Computed values

## Fe2TiO5 (Cmc21, no. 36), -1.5% uniaxial strain along [100]
PBE results
volume: 11.7 Å³/atom
experiment: unstrained Fe2TiO5 (C2/c): volume = 10.43 Å³/atom (diffraction)

## Al3As2Sb (P3m1, no. 156), -0.5% biaxial strain in the (0001) plane
SevenNet-0+D3(BJ) (machine-learned potential) results
remark: without LO-TO splitting
highest zone-center phonon: 344 cm-1

## Al4TeSe2S (P3, no. 143), -1% biaxial strain in the (0001) plane
PBE+D3(BJ) results
volume: 24.8 Å³/atom

## rhombohedral Al4C3, +2.4% biaxial strain in the (11-20) plane
WC results
theoretical band gap: 1.05 eV
experiment: unstrained Al4C3 (R-3m): band gap = 2.3 eV (single crystal, optical absorption)

## PdPt5 (P-6m2)
r²SCAN results
density of states within about 0.2 eV of the Fermi level: 1.773 states/eV per atom

## AlGa3O6 (R3, no. 146), +2% biaxial strain in the (0001) plane
GFN1-xTB (tight binding) results
energy relative to the unstrained cell: 7.455 meV/atom
mean in-plane stress, positive in tension: 5.644 GPa

## InGaSeS (P3m1)
r²SCAN+D4 results
electron effective mass: 0.16 m_e

## PdCo3Ge2Si2 (Pm, no. 6)
PBE results
mean distance from the Co site to its 10 nearest neighbours: 2.568 Å

## AlB2-type MoB2
PBEsol results
volume: 8.6 Å³/atom
experiment: volume = 8.27 Å³/atom (diffraction)

## Mn5FeSn2 (Amm2, no. 38), at 10 GPa
PBE results
magnetic moment: 1.19 μB/atom

## Mo4Se7S, 2D slab, -1% biaxial strain in its plane
Stillinger-Weber (force field) results
energy relative to the unstrained cell: 2.675 meV/atom
mean in-plane stress, positive in tension: -1.399 N/m

## Nb5As6 (P63/mcm, no. 193)
PBEsol results
formation energy: -0.42 eV/atom

## HfCr4C5 (R-3m, no. 166)
PET-OMat-S (machine-learned potential) results
elastic constant C44: 159.2 GPa

## GeSi11 (Pmm2)
GFN1-xTB (tight binding) results
longitudinal speed of sound in a polycrystal: 7.770 km/s
transverse speed of sound in a polycrystal: 4.375 km/s
elastic Debye temperature: 515.9 K

## SnSb2O6 (R3, no. 146), R3 order with 45% unlike pairs
SevenNet-0 (machine-learned potential) results
formation energy: -1.30 eV/atom

## Li2MgPb (P63/mmc, no. 194)
SevenNet-0 (machine-learned potential) results
volume: 22.5 Å³/atom
experiment: Li2MgPb (Fm-3m): volume = 19.49 Å³/atom (diffraction)

## zinc-blende AlP (F-43m), at 1.5 GPa
GW (G₀W₀@PBE) results
theoretical smallest direct gap: 4.354 eV
experiment: AlP (zincblende, F-43m) at ambient pressure: smallest direct gap = 3.62 eV (298 K)

## NbMoS2Se2 (P3m1, no. 156), -1.2% biaxial strain in the (0001) plane
PBE+D3(BJ) results
lattice constant a: 3.247 Å
lattice constant c: 12.36 Å
density: 6.048 g/cm³
mean distance to the nearest neighbour: 2.467 Å
shortest distance from Se to its first shell of neighbours: 2.531 Å
longest distance from Se to its first shell of neighbours: 2.577 Å

## In4Al2N3Sb3 (P3m1)
PBE+D3 results
volume: 22.9 Å³/atom

## Cd6S4TeSe (R3)
Stillinger-Weber (force field) results
elastic constant C44: 32.07 GPa

## Sn3Zn3As4 (P-42m, no. 111), at 1 GPa
PBE results
volume: 26.0 Å³/atom

## BP (R-3m, no. 166)
PBE+D3(BJ) results
shear modulus (Hill average): 164.0 GPa
Young's modulus (Hill average): 371.5 GPa
elastic constant C11: 413.6 GPa
elastic constant C12: 66.37 GPa
elastic constant C13: 35.47 GPa
experiment: BP (F-43m): shear modulus = 157 GPa (polycrystal, derived from nanoindentation modulus and X-ray bulk modulus), Young's modulus = 362 GPa (polycrystal, nanoindentation)

## Ca2SnO4 (P21/c)
r²SCAN results
volume: 15.2 Å³/atom
experiment: Ca2SnO4 (Pbam): volume = 13.02 Å³/atom (diffraction)

## La3Si2 (P4/mbm), at 2 GPa
optB86b-vdW results
density of states within about 0.2 eV of the Fermi level: 1.090 states/eV per atom

## WMo2ReS8 (P3m1), +1.5% shear strain between [1-100] and [11-20]
GFN1-xTB (tight binding) results
theoretical band gap: 0.00 eV

## cubic GaN, +2.4% biaxial strain in the (001) plane
MACE-MPA-0 (machine-learned potential) results
energy relative to the unstrained cell: 8.876 meV/atom
mean in-plane stress, positive in tension: 5.068 GPa

## LaTiO2Se (P4/mmm, no. 123), on the lattice of LaTiO2S
PBE results
mean distance to the nearest neighbour: 2.246 Å
mean distance from the Se site to its 2 nearest neighbours: 2.395 Å

## BaPd2Sb2 (P4/mmm, no. 123), +2% biaxial strain in the (001) plane, other dimensions held
PBEsol results
remark: without LO-TO splitting
highest zone-center phonon: 175 cm-1

## 2H-SnS2 (P-3m1, no. 164), +1.6% biaxial strain in the (0001) plane
PBE+D3(BJ) results
theoretical smallest direct gap: 1.320 eV
experiment: unstrained SnS2 (CdI2 type (C6), P-3m1): smallest direct gap = 2.88 eV (direct transition, optical absorption)

## FeIn2 (Fmmm, no. 69)
PBE results
volume: 19.7 Å³/atom

## LaLi6Sc (R-3m, no. 166)
PBE results
volume: 23.0 Å³/atom

## Al5C3N (P63/mmc), +1% uniaxial strain along [0001]
PBEsol results
lattice constant a: 3.326 Å
lattice constant c: 21.04 Å
density: 3.047 g/cm³
mean distance to the nearest neighbour: 1.959 Å
shortest distance from N to its first shell of neighbours: 1.920 Å
longest distance from N to its first shell of neighbours: 2.024 Å
experiment: unstrained Al5C3N (P63mc): density = 3.039 g/cm³ (X-ray density, X-ray diffraction)